Simulation summary

| Compound | Space group | System | Functional | Remark | Result | lab value |
|---|---|---|---|---|---|---|
| Magnéli phase Ti$_6$O$_{11}$ | No. 2 | P incorporated on the O sublattice (P$_{\mathrm{O}}$) (site 1 of 11), 1 in 22 | OFR2 | - | electronic DOS in a window of about ±0.4 eV centered on the Fermi energy 0.431 states/eV per atom; spin polarisation in the vicinity of the Fermi level 30.36 %; net spin magnetic moment per cell 2.702 μ_B; largest atomic spin magnetic moment 0.534 μ_B | - |
| Ca$_6$Zn$_5$Ga | No. 65 | - | HISS | - | electronic DOS in a window of about ±0.4 eV centered on the Fermi energy 0.481 states/eV per atom | - |
| ScCu$_2$O$_4$ | No. 15 | La incorporated on the Sc sublattice (La$_{\mathrm{Sc}}$), 1 in 4 | PBEsol+DMFT | doubtful: the cells may differ in a second way, such as a distortion that only some of them made, so their differences needn't come from the stated change | largest local d moment surviving at long times in the paramagnet 0.641 μ_B; largest instantaneous d-shell magnetic moment 0.900 μ_B | - |
| AgAu$_3$Al$_4$O$_8$ | No. 44 | - | PBEsol | - | electron band mass 0.60 mₑ | - |
| Sn2SeSO10 | C2, No. 5 | - | PBEsol | - | transverse acoustic velocity v$_T$ in polycrystalline form 2.542 km/s; θ$_D$ from elastic constants 351.7 K | - |
| TiPd4 | I4/m | neutral Ti vacancy, 30-atom cell | HISS | - | electronic DOS in a window of about ±0.4 eV centered on the Fermi energy 0.512 states/eV per atom | - |
| K$_2$NaInI$_4$ | No. 10 | neutral K vacancy (V$_{\mathrm{K}}$) (site 1 of 2), 32-atom cell | r2SCAN+D3(BJ)-ATM | - | net spin magnetic moment per cell 1 μ_B; largest atomic spin magnetic moment 0.353 μ_B | - |
| diantimony triselenide | No. 14 | - | rVV10 | - | average layer-to-layer distance 5.117 angstrom | - |
| HfNi$_8$(110) | No. 139 | 10.7 Å film | HSE06 | - | magnetic moment 0.49 μB/atom | - |
| LaY$_2$In$_6$(10-10) | No. 191 | 14.7 Å film | MS-PBEl | - | E$_{vac}$ − E$_F$ 3.98 eV | - |
| InSbS | No. 12 | O incorporated on the S sublattice (O$_{\mathrm{S}}$), 1 in 12 | r2SCAN+D3(BJ) | - | unit-cell parameter a 12.24 angstrom; lattice parameter b 3.965 angstrom; lattice constant c 7.858 angstrom; mean dopant-site bond length (CN = 3) 2.133 angstrom; relative change in mean atomic volume -0.895 % | - |
| Li$_4$SrBi$_2$(11-20) | No. 166 | 7.2 Å film | HSE06 | - | theoretical minimum direct band gap 0.894 eV | - |
| Pd$_3$AuZn(001) | No. 15 | 4.5 Å film | r²SCAN | - | surface energy per unit area 1.28 J/m2 | - |
| Li$_2$CrF$_6$ | No. 136 | - | PBE0 | - | theoretical gap between the highest occupied and lowest unoccupied levels 3.920 eV; largest atomic spin magnetic moment 1.732 μ_B | - |
| thallous chloroplatinate | No. 225 | - | r²SCAN | - | volume per atom 26.5 Å³/atom | volume = 25.79 Å³/atom (diffraction) |
| LaScB2O6 | R-3 | Ba substituting for La, 1 in 4 | r2SCAN-L | doubtful: it includes the strain energy of another functional's geometry | energy of substitution 3.96 eV | - |
| Ta$_3$Al$_2$C | No. 213 | Ge incorporated on the Ta sublattice (Ge$_{\mathrm{Ta}}$), 1 in 12 | r²SCAN | - | theoretical gap between the highest occupied and lowest unoccupied levels 0.000 eV | - |
| HfNAt | No. 59 | 2D slab, 1 layer | PET-MAD-S 1.6+D3(BJ) (machine-learned potential) | - | energy of cleavage 0.35 J/m2 | - |
| NbV$_4$Pt$_5$ | No. 123 | - | r²SCAN | - | electronic DOS in a window of about ±0.4 eV centered on the Fermi energy 0.731 states/eV per atom | - |
| HfMoAs | No. 157 | Ge incorporated on the As sublattice (Ge$_{\mathrm{As}}$) (9-fold site), 1 in 9 | PET-MAD-S 1.6 (machine-learned potential) | - | energy of substitution 0.52 eV | - |
| ordered MgS$_{0.5}$Te$_{0.5}$(11-20) | No. 160 | 8.5 Å film | PBEsol | - | surface energy per unit area 0.36 J/m2 | - |
| lithium orthophosphate | No. 121 | - | RPA@r2SCAN | doubtful: it includes the strain energy of another functional's geometry | heat of formation -2.59 eV/atom | Li3PO4 (phase not stated): formation enthalpy = -2095.8 kJ/mol (298.15 K) |
| ZrAu$_2$Al$_2$ | No. 129 | - | PBEsol | - | electronic DOS in a window of about ±0.2 eV centered on the Fermi energy 0.453 states/eV per atom; shear modulus (VRH average) 38.05 GPa; isotropic Young's modulus in the Voigt–Reuss–Hill (VRH) scheme 104.5 GPa; elastic tensor component C$_{11}$ 159.6 GPa; elastic tensor component C$_{12}$ 121.2 GPa; elastic tensor component C$_{13}$ 123.8 GPa | - |
| Ce4CuPt3In2 | Amm2 | - | r²SCAN | - | heat of formation -0.90 eV/atom | - |